DFT results

[DFT-HSE06] BaSr3O3 in R3m: calculated band gap = 0.8 eV
[DD-r²SCANH] AgGaP2S2Se4 in C2, monoclinic: calculated band gap = 1.8 eV
[WC] CdPb5S6 in C2/m, monoclinic: calculated band gap = 0.8 eV
[DFT-HSE06] FrTl2NbS4 in I-42m, +1.6% uniaxial strain along [110]: calculated band gap = 3.3 eV
[DFT-r2SCAN] BaIr2Cu in R3m: calculated band gap = 0.0 eV
[DFT-HSE06] Sc4Sb3S in Cmmm: calculated band gap = 0.0 eV
[r²SCAN+D3(BJ)-ATM] Ti2ZnN in R-3m: calculated band gap = 0.0 eV
[DFT-HSE06] B7N4P3 in I-4m2, tetragonal: calculated band gap = 1.6 eV
[HSE12s] Hf3MoRu2 in P4/mmm: calculated band gap = 0.0 eV
[GLLB-SC] C3GaGe3N in Pm, monoclinic: calculated band gap = 3.2 eV
[DFT-HSE06] As4Ga2SiZn in I-42m, tetragonal: calculated band gap = 1.6 eV
[DFT-PBEsol] rutile tin dioxide: calculated band gap = 0.9 eV; vs observed: band gap 3.5 eV (approximate)
[DFT-HSE06] La3YO6 in P3m1: calculated band gap = 5.4 eV
[HISS+SOC] Bi4CdGa4Te in R3m, rhombohedral, ε_biax = +3% in the (11-20) plane: calculated band gap = 0.0 eV
[HSE06+D3(BJ)] Br2ClNbO in C2, monoclinic, uniaxial [100] strain of -1.6%: calculated band gap = 3.2 eV
[HSEsol] La6N2SSe3 in C2, monoclinic: calculated band gap = 0.0 eV
[DFT-r2SCAN] HfPtS6W in P3m1, trigonal: calculated band gap = 0.0 eV
[DFT-PBEsol] B2CoNi2Sc in Cccm, orthorhombic: calculated band gap = 0.0 eV
[DFT-HSE06] HfSc3Ta4Ga4 in I4mm, -4.5% uniaxial strain along [100]: calculated band gap = 0.0 eV
[DFT-PBEsol] Mg2Al3InO8 in Cm, on the lattice of Mg2Al3GaO8: calculated band gap = 3.7 eV
[HISS] AgPd3 in Cmmm, orthorhombic: calculated band gap = 0.0 eV
[DFT-HSE06] BGa2In2N5 in Imm2, orthorhombic: calculated band gap = 1.9 eV
[DFT (LDA)] Ga6AlBi7 in R3m: calculated band gap = 0.0 eV
[optB86b-vdW+U] zircon lutetium orthovanadate: calculated band gap = 3.3 eV; vs observed: optical gap 3.76 eV (at an unstated temperature, by optical absorption, on a single crystal)